compound, symmetry, case, functional, remark, result, experiment
Ga2SbBr, No. 187, -, LDA, doubtful: it includes the strain energy of another functional's geometry, heat of formation -0.2 eV atom⁻¹, -
stannite-type Ag2ZnSnS4, -, -, r²SCAN, -, heat of formation -0.5 eV atom⁻¹, -
BeZnSeTe, No. 25, +3.6% biaxial strain in the (100) plane, PBE+D3(BJ), doubtful, average ε∞ 6.883, -
CdZnSe2, P-4m2, -, PBEsol, -, effective mass of electrons 0.07 mₑ, -
TiNbGe2Si2, No. 22, -, PBEsol, -, heat of formation -0.6 eV atom⁻¹, -
PbBr2, -, sheet, LDA, doubtful, hole effective mass (harmonic mean over directions) 1.414 mₑ, -
Fe3CoPtNi, No. 156, "-2.25% biaxial strain in the (0001) plane, other dimensions held", EAM (force field), -, "total energy per atom referenced to zero strain 19.84 meV per atom; average in-plane normal stress (+ tensile, − compressive) -13.06 GPa", -
B1 FeO, -, +0.5% biaxial strain in the (001) plane, PW91, -, average DOS within approximately ±0.2 eV of the Fermi level 0.624 states/eV per atom; ⟨vF⟩ 3.225 10⁵ m/s; spin polarization near the Fermi level -99.90 %; largest on-site spin moment 3.642 μB, "FeO (Fm-3m): ordered moment = 4.03 μB (for Fe, for the composition Fe₀.₉₉O, at 8 K, by neutron diffraction, on a powder)"